Computed values

formula, symmetry, experimental value, functional, remark, fractional change in magnetic moment per fractional change in volume, bulk modulus (K) [GPa]
rhombohedral Co3Sn2Se2, R-3m, -, r²SCAN, -, 1.19, 102
tetragonal Cr3MnRh4, I4/mmm, -, r²SCAN, -, 0.94, 181
tetragonal gadolinium nickel borocarbide, I4/mmm, -, r²SCAN, -, 0.09, 190
monoclinic CaLaY4, C2/m, -, r²SCAN, -, 0.75, 32.7
hexagonal Pr3Co11B4, P6/mmm, -, r²SCAN, 4f moments left out, 1.78, 163
tetragonal Sr2HfRuO6, I4/m, -, r²SCAN, -, 0.09, 178
orthorhombic La5Sn2Te2, Cmce, -, r2SCAN+rVV10, -, 2.63, 53.2
orthorhombic Fe2Co5Si, Pbam, -, r²SCAN, -, 0.75, 201
monoclinic FeIr2Ge4, C2/m, -, r²SCAN, -, 1.31, 103
orthorhombic TiMnB3, Cmcm, -, r²SCAN, -, 1.57, 238
cubic Ru2FeAl, Fm-3m, -, r²SCAN, -, 0.73, 231
Gd, Fm-3m, Gd (P63/mmc): bulk modulus 37.9 GPa (CRC handbook value), r²SCAN, -, 0.10, 33.7
monoclinic MnPdCu4, C2/m, -, r²SCAN, -, 0.24, 150
cubic Ba4Ir6O19, I23, -, r²SCAN, -, 1.65, 122
monoclinic Cr3RhP4, Pm, -, r²SCAN, -, 1.62, 109
Sr13Mg2, P-1, -, r²SCAN, -, 0.02, 13.0
Mn2CrGeS6, R3, -, r²SCAN, -, 0.61, 83.1
tetragonal Ti3Ir2Pt, P4/mmm, -, r²SCAN, -, 1.67, 225
Co2Rh4GaAl, P4/mmm, -, r²SCAN, -, 0.24, 217
hexagonal La3Ni13B2, P6/mmm, -, r²SCAN, -, 2.42, 150
Ni3Pt, P63/mmc, -, r²SCAN, -, 1.23, 200
Sc6NiGe2, P-62m, -, r²SCAN, -, -0.19, 84.2
tetragonal Sc4Bi2N, I4/mmm, -, r²SCAN, -, 2.38, 78.2
orthorhombic CeBeH5, Imm2, -, r²SCAN, -, 0.13, 69.3
monoclinic NiPd2, C2/m, -, r²SCAN, -, 0.50, 173
monoclinic AgCo(SO4)2, C2/m, -, r2SCAN+U, -, -0.07, 57.8
Sc3AgAu, Cmcm, -, r²SCAN, -, -0.53, 86.1
G-phase Hf6Co16Si7, -, -, r²SCAN, -, 2.72, 206
Sr2CeIrO6, P21/c, -, r²SCAN, -, 0.26, 151
tetragonal CrFeRh2, I4/mmm, -, r²SCAN, -, 0.83, 205
hexagonal YCrC2, P63/mmc, -, r²SCAN, -, 2.92, 153
tetragonal YCo9Si4, I4/mcm, -, r²SCAN, -, 0.86, 199